DFT results

Compound  Space group  Case  observed  Functional  Remark  Result
Ru2GeSi  Pmn2_1  -  -  r2SCAN  -  DOS near EF (about ±0.2 eV) 0.662 states/eV per atom
CuNiSe2  P3m1  -  -  MS2  -  DOS near EF (about ±0.2 eV) 0.909 states/eV per atom; mean magnitude of the group velocity on the Fermi surface 3.857 10⁵ m/s
MnCoNi  P3m1  (0001) in-plane biaxial strain of -1.5%  -  WC  -  DOS near EF (about ±0.2 eV) 1.628 states/eV per atom; mean magnitude of the group velocity on the Fermi surface 2.625 10⁵ m/s; maximum spin magnetic moment on a single atom 0.000 μB
HfPt3Si4  Pm  +2.4% uniaxial strain along [100]  -  PBEsol  -  DOS near EF (about ±0.2 eV) 0.490 states/eV per atom
MnPdCo2  P4mm  +0.75% [001] uniaxial strain  -  PBE  -  DOS near EF (about ±0.2 eV) 1.212 states/eV per atom; spin polarization near EF -26.97 %; maximum spin magnetic moment on a single atom 3.412 μB; strain energy 0.161 meV/atom; axial stress under uniaxial loading (tensile positive) 0.463 GPa
Sn3C5  P-43m  -  -  PBE+D3(BJ)  doubtful  DOS near EF (about ±0.2 eV) 0.157 states/eV per atom
Fe4Co3Ni  Cmmm  (001) in-plane biaxial strain of -0.5%  -  PBEsol  -  DOS near EF (about ±0.2 eV) 1.010 states/eV per atom; spin polarization near EF -70.66 %; maximum spin magnetic moment on a single atom 2.668 μB
CSi3  P-4m2  shear strain of +0.75% between the [100] and [001] directions  -  PBEsol  -  DOS near EF (about ±0.2 eV) 0.147 states/eV per atom; strain energy 0.278 meV/atom; shear stress component 0.814 GPa
AgAl  R-3m  -  -  r2SCAN  -  DOS near EF (about ±0.2 eV) 0.294 states/eV per atom; mean magnitude of the group velocity on the Fermi surface 10.49 10⁵ m/s
InPb4Te5  I4/mmm  -3% uniaxial strain along [100], other dimensions held  -  PBE  doubtful: the k-mesh, or the interpolation on it, may be too coarse  DOS near EF (about ±0.2 eV) 0.149 states/eV per atom
AgCuNiSn  Pmm2  -  -  PBEsol  -  DOS near EF (about ±0.2 eV) 0.410 states/eV per atom
FeMn  Pm-3m  at 10 GPa  -  PBE  -  DOS near EF (about ±0.2 eV) 1.097 states/eV per atom; mean magnitude of the group velocity on the Fermi surface 3.157 10⁵ m/s; spin polarization near EF 52.51 %; maximum spin magnetic moment on a single atom 1.603 μB
Mn2AuZn  P4/mmm  -  -  revTPSS  not the ground state  DOS near EF (about ±0.2 eV) 0.515 states/eV per atom; mean magnitude of the group velocity on the Fermi surface 5.166 10⁵ m/s; spin polarization near EF -37.57 %; maximum spin magnetic moment on a single atom 3.736 μB
trigonal BaSi2  -  (0001) in-plane biaxial strain of -4.5%, no out-of-plane cell relaxation  -  PBEsol  -  DOS near EF (about ±0.2 eV) 0.319 states/eV per atom; mean magnitude of the group velocity on the Fermi surface 5.739 10⁵ m/s
ZrReSe3Te  P3m1  at 6 GPa  -  LDA  -  DOS near EF (about ±0.2 eV) 0.743 states/eV per atom
CuBiSe2  R3m  -  -  PBE  -  DOS near EF (about ±0.2 eV) 0.420 states/eV per atom; mean magnitude of the group velocity on the Fermi surface 4.170 10⁵ m/s
CoMn2SnO6  R3  -  -  LDA  -  DOS near EF (about ±0.2 eV) 0.462 states/eV per atom; spin polarization near EF 87.79 %; maximum spin magnetic moment on a single atom 3.780 μB
FeNi2Pt  Pmmm  -  -  PBE  -  DOS near EF (about ±0.2 eV) 1.034 states/eV per atom; mean magnitude of the group velocity on the Fermi surface 2.750 10⁵ m/s; spin polarization near EF -56.10 %; maximum spin magnetic moment on a single atom 2.868 μB
NbTeF2  P4/mmm  -  -  r2SCAN  -  DOS near EF (about ±0.2 eV) 0.589 states/eV per atom; mean magnitude of the group velocity on the Fermi surface 4.492 10⁵ m/s
Cr2Se3  R-3  -  ordered moment 2.6 μB (for Cr, 6.5 K, quoted from the magnetic structure study of Adachi et al.)  WC  -  DOS near EF (about ±0.2 eV) 0.100 states/eV per atom; maximum spin magnetic moment on a single atom 2.545 μB
Ga2AlSb3  C2/m  -  -  PBEsol  -  DOS near EF (about ±0.2 eV) 0.348 states/eV per atom
AuInPtSn  F-43m  -  -  LAK  -  DOS near EF (about ±0.2 eV) 0.457 states/eV per atom; mean magnitude of the group velocity on the Fermi surface 9.598 10⁵ m/s
BiSb  P63/mmc  -  -  PBEsol  -  DOS near EF (about ±0.2 eV) 0.447 states/eV per atom; mean magnitude of the group velocity on the Fermi surface 7.404 10⁵ m/s; relative total energy (P2/m phase taken as zero) 69.45 meV/atom
In2PSb  R3m  at 4 GPa  -  PBEsol  doubtful  DOS near EF (about ±0.2 eV) 0.055 states/eV per atom